Calculated properties

* InAlTe2 (I4/mcm), started as I4/mcm: LDA volume 27.9 Å³ per atom
* Ge2SnSSe2 (#44): PBEsol (remark: doubtful: it relaxed to a cell whose proportions differ from the given one's by over 8%) volume 22.6 Å³ per atom
* Ni4ZrS4 (#121): AM05 volume 16.2 Å³ per atom
* Al3NiCoRu (#164), P-3m1 order with 100% unlike pairs: r²SCAN volume 12.1 Å³ per atom
* Ni5PtPdCo2 (#2), P-1 order with 100% unlike pairs: PET-OMat-S (machine-learned potential) volume 11.9 Å³ per atom
* wurtzite MnS, at 1.5 GPa: SevenNet-0 (machine-learned potential) (remark: not the ground state) volume 22.0 Å³ per atom; vs observed: MnS (F-43m) at ambient pressure: volume 21.95 Å³/atom (diffraction)
* GaCuSi2O6 (#146), +2% biaxial strain in the (0001) plane: r²SCAN volume 9.1 Å³ per atom
* Mo2AlN (P63/mmc), +1% biaxial strain in the (11-20) plane: PET-OMat-S (machine-learned potential) volume 13.0 Å³ per atom
* CI4 (C2/c), at 8 GPa: PET-OMat-S+D3(BJ) (machine-learned potential) volume 25.8 Å³ per atom
* Mo5Al (#65), -1.5% biaxial strain in the (010) plane: PBEsol volume 15.0 Å³ per atom
* In2CoSc3 (#123), at 15 GPa: MACE-MPA-0 (machine-learned potential) volume 17.6 Å³ per atom
* ordered Sc0.25Al0.75N (#215): AM05 volume 11.4 Å³ per atom